DFT results

PBE predicts that substitutional mercury on the gallium site (site 1 of 2) in Ga2Al4PAs5 (#156) (12.5% Hg-doped) (remark: doubtful: the moment doesn't fit the electron count, so bands are partly filled on this k-mesh) has a total spin moment per cell of 0.551 Bohr magnetons and a max. atomic spin moment ms of 0.057 Bohr magnetons.

r2SCAN predicts that MgCdHg3S5 (Imm2) has an atomic volume of 25.2 A^3/atom.

r2SCAN gives ordered SnSi1.5Ge0.5C2 (#156) a computed energy gap of 0.00 eV.

PBEsol gives a (010)-oriented surface of CoPtNiAl3 (#38) (8.2 Å thick) a net magnetic moment μ of 0.01 μB per atom.

r2SCAN predicts that Ag (Fm-3m) has an atomic volume of 17.3 A^3/atom. Experimentally, Ag (Fm-3m) has a volume of 16.87 Å³/atom (diffraction).

rev-vdW-DF2 predicts that a neutral Te-on-Sn antisite in SnSb2Te4 (R-3m) (28-atom cell) has a mean radial displacement of the defect's first coordination shell (positive outward) of 0.048 Å and a largest displacement of a host atom of 0.122 Å.

r2SCAN predicts that Sc2AlN3 (#12) has a computed smallest valence-to-conduction band gap at the same k-point of 1.720 eV.

MACE-MPA-0 (machine-learned potential) gives zinc-blende cadmium oxide a formation energy of -1.13 eV atom⁻¹. In experiments on CdO (monteponite, Fm-3m), the formation enthalpy is -258.35 kJ/mol.

BLYP predicts that the (11-20) surface of MgCdSSe (P3m1) (8.3 Å film) has an electron affinity (EA) of 3.49 eV.

r2SCAN predicts that a (101)-oriented surface of SrCo2P2 (#139) (7.1 Å thick) has a net magnetic moment μ of 0.00 μB per atom.

PBEsol gives the (11-20) surface of InGaN2 (P3m1) (5.0 Å film) an ionization energy of 5.34 eV.

PBEsol gives a (001)-oriented surface of monoclinic nickel diphosphide (#15) (9.7 Å thick) a work function Φ of 5.13 eV.

PBE gives neutral lithium in an interstitial position in Ge2Si (#74) (calculated in a cell of 30 atoms) a computed largest Eg near the Fermi energy of 0.388 eV and a computed energy of the lowest unoccupied state relative to the highest occupied state of 0.000 eV.

RPBE gives a (100)-oriented surface of BaZnPF (#129) (4.2 Å thick) an ionization energy of 3.96 eV.

HSEsol gives a sheet of Ge4H (with Br for the outermost H) an electron affinity (EA) of 5.06 eV.

PBE predicts that a (100)-oriented surface of Ir2B3 (#12) (20.9 Å thick) has a computed energy gap of 0.00 eV.

PBEsol predicts that the (100) surface of FeNi6 (C2/m) (8.2 Å film) has a computed energy gap of 0.00 eV.

r2SCAN gives a (110)-oriented surface of L10 NiCu (6.9 Å thick) a specific surface energy of 2.18 J m-2.

PBEsol predicts that a (11-20)-oriented surface of MoRu (#187) (9.6 Å thick) has a specific surface energy of 2.98 J m-2.

LDA gives a neutral Sc-on-In antisite (site 1 of 3) in ScInN2 (P3m1) (36-atom cell, from the pure elements) (remark: doubtful: it includes the strain energy of another functional's geometry) a formation enthalpy of -4.40 eV.

PBE gives a sheet of CrMn2O6 a net magnetic moment μ of 0.89 μB per atom.

LDA predicts that a (100)-oriented surface of ordered Ga0.6Al0.4As (#44) (8.1 Å thick) has a computed smallest valence-to-conduction band gap at the same k-point of 1.134 eV. Measurements on Ga0.6Al0.4As (alloy, F-43m) find a band gap of 1.92 eV (film, 296 K, band-edge photoluminescence peak energy, composition by AES).

PBE predicts that substitutional zirconium on the hafnium site in HfNbC2 (#47) (in-plane biaxial strain of +0.8%, (100) orientation (pseudocubic {110}), 1-in-8 substitution) (remark: doubtful) has a substitutional energy of 0.21 eV.

LDA gives NaInS2 (#166) an atomic volume of 20.2 A^3/atom. As measured, NaInS2 (R-3m) has a volume of 20.76 Å³/atom (diffraction).